With evGW0@r2SCAN, we obtain for Sn3Si3N8 (C2) (+0.5% uniaxial strain along [001]) a computed smallest direct gap of 3.123 eV. Calculations on Mo7Ni (Im-3m) (on the lattice of Ta7Ni) with TASK yield a computed band gap of 0.00 eV. Calculations on Ag1 Al1 Ge1 S4 (I-4, No. 82) (-1% uniaxial strain along [001]) with DFT (PBEsol) yield a volume of 21.9 Å³/atom. Calculations on YCr2Si2 (I4/mmm) (+2% biaxial strain in the (001) plane) with PBEsol+DMFT yield a largest lasting moment of a d shell in the paramagnet of 1.753 μB, a largest instantaneous moment of a d shell of 2.616 μB and a mass enhancement of the quasiparticles of 3.508. With DFT (PBEsol), we obtain for Ag3 Fr1 S2 (P-3m1, No. 164) an elastic constant C13 of 9.37 GPa, an elastic constant C33 of 10.10 GPa, an elastic constant C44 of 9.52 GPa, a Poisson's ratio (Hill average) of 0.257, a longitudinal speed of sound in a polycrystal of 2.048 km/s and a transverse speed of sound in a polycrystal of 1.171 km/s. Calculations on WTa3Co7Cu (P3m1) with PET-OMat-S (machine-learned potential) yield a bulk modulus of 219 GPa. Calculations on Ag7 Al3 (C2/m, No. 12) (+1.5% shear strain between [001] and [010]) with r2SCAN meta-GGA yield an energy relative to the unstrained cell of 0.719 meV/atom and a shear stress of 0.915 GPa. With r2SCAN-L, we obtain for Re2 S4 Te2 W1 (P3m1, No. 156) (remark: doubtful: it includes the strain energy of another functional's geometry) a formation energy of -0.22 eV/atom. In experiments on PbTiO3 (I4/m) at ambient pressure, the volume is 14.65 Å³/atom (293 K, diffraction). Calculations on pre-perovskite PbTiO3 (at 15 GPa) with r2SCAN meta-GGA yield a volume of 12.6 Å³/atom. Calculations on Cd1 Ge1 O3 (R3c, No. 161) (on the lattice of ZnGeO3) with DFT (PBEsol) yield a computed band gap of 1.89 eV. Experiment gives unstrained CoO (NaCl type, Fm-3m) an ordered moment of 3.8 μB (for Co, extrapolated to 0 K). With LAK, we obtain for rocksalt CoO (-1.6% biaxial strain in the (110) plane) (remark: not the ground state) a density of states within about 0.2 eV of the Fermi level of 1.597 states/eV per atom, a mean Fermi velocity of 0.984 10⁵ m/s, a spin polarisation near the Fermi level of -99.85 % and a largest spin moment on one atom of 2.701 μB. Calculations on Ir1 O6 Ru2 (P-3m1, No. 164) (+0.8% biaxial strain in the (0001) plane) with HSEsol+SOC yield a density of states within about 0.2 eV of the Fermi level of 0.232 states/eV per atom. With HSE06 hybrid DFT, we obtain for Au1 Ga1 O1 S1 (P21/c, No. 14) a computed band gap of 2.80 eV. Calculations on C16H10ZnN4O2 (P-1, No. 2) (at 1 GPa) with rVV10 yield a lowest optical phonon at the zone centre (negative if imaginary) of -88.17 cm⁻¹. With HSE06 hybrid DFT, we obtain for Al1 Nb1 Ru2 (Pm-3m, No. 221) (remark: doubtful: it includes the strain energy of another functional's geometry) a formation energy of -0.84 eV/atom. Calculations on Cd5 S2 Se1 Te2 (Cm, No. 8) with BLYP+D3(BJ) yield a computed band gap of 0.53 eV.